InPd2Pt2 (Immm, orthorhombic) by PET-OMat-S (machine-learned potential) => ΔEf -0.25 eV per atom
BiRb2SbO4 (C2, monoclinic), +1.5% uniaxial strain along [100] by r²SCAN => a 8.194 Å, lattice constant b 8.637 Å, c 5.804 Å, density ρ 5.530 g/cc, average nearest-neighbor distance 2.225 Å, shortest bond length from Bi to its first coordination sphere 2.087 Å
ZnSnPb2Se4 (Pm, monoclinic) by vdW-DF => calculated Eg 1.34 eV
NbWS3Te (P3m1) by HSE06+D3(BJ) => calculated Eg 0.00 eV
InCrHf2 (P4/mmm, tetragonal) by PBEsol => density of states within about 0.2 eV of the Fermi energy 0.722 states/eV per atom, Fermi velocity averaged over the Fermi surface 3.258 10⁵ m/s, Hill-averaged shear modulus GH 53.00 GPa, Young's modulus (Voigt–Reuss–Hill average) 139.9 GPa, elastic stiffness coefficient c11 213.8 GPa, elastic stiffness coefficient c12 81.65 GPa
Li2MgHgF6 (R3) by r²SCAN => static dielectric constant ε0 8.8
Mg2AuN (R3m) by optB88-vdW => density of states within about 0.2 eV of the Fermi energy 0.130 states/eV per atom
RhKO2 (R-3m, rhombohedral) by LAK => ΔEf -1.46 eV per atom
Sn2BaO3 (Imma, orthorhombic) by r²SCAN => hole conductivity effective mass (directional harmonic mean) 0.387 m0
ordered FrMg0.5Zn0.5I3 (P-3m1, trigonal) by PET-MAD-S 1.6+D3(BJ) (machine-learned potential) => cell volume per atom 39.6 Å³/atom
LuSbO4 (C2/m) by HSE06 => calculated Eg 4.34 eV
BiIn (F-43m, cubic) by TASK => density of states within about 0.4 eV of the Fermi energy 0.061 states/eV per atom
L21 InCu2Sc by PBEsol => compression modulus 111 GPa
LuY2LaO6 (P3m1, trigonal) by PBEsol (remark: doubtful) => conduction-band effective mass 1.56 m0
WPt8 (I4/mmm) by EAM (force field) (remark: without LO-TO splitting) => highest-frequency Γ mode without LO–TO splitting 149 cm-1
GaAuHf4 (I422, tetragonal) by r²SCAN => ΔEf -0.38 eV per atom
GaInCuAgTe4 (I-4, tetragonal) by PBEsol => cell volume per atom 29.7 Å³/atom
Cd2Mg4Te3S3 (P1, triclinic) by PET-OMAD-S+D3(BJ) (machine-learned potential) => compression modulus 49 GPa
InGd5 (P4/mmm, tetragonal) by PBEsol => ΔEf -0.16 eV per atom
MgZnGe2P4 (I-4) by PBEsol => minimum optical phonon frequency ω_min at the Γ point (imaginary modes negative) 90.66 cm-1
Ba2SiO4 (Fddd, orthorhombic) by optB88-vdW => cell volume per atom 17.5 Å³/atom; vs lab value: Ba2SiO4 (Pnma): volume = 15.84 Å³/atom (diffraction)
Au2K3Br (P4/mmm, tetragonal) by PBEsol => Hill-averaged shear modulus GH 10.51 GPa, Young's modulus (Voigt–Reuss–Hill average) 26.44 GPa, elastic stiffness coefficient c11 32.90 GPa, elastic stiffness coefficient c12 10.07 GPa, elastic stiffness coefficient c13 11.57 GPa
W2CSi (Imm2) by PBEsol => minimum optical phonon frequency ω_min at the Γ point (imaginary modes negative) 155.5 cm-1, electron-phonon coupling parameter 0.390, mean free path le of conduction electrons at 300 K 6.878 nm
Bi3AuCo (P2_1/m, monoclinic) by PBEsol (remark: without LO-TO splitting) => highest-frequency Γ mode without LO–TO splitting 239 cm-1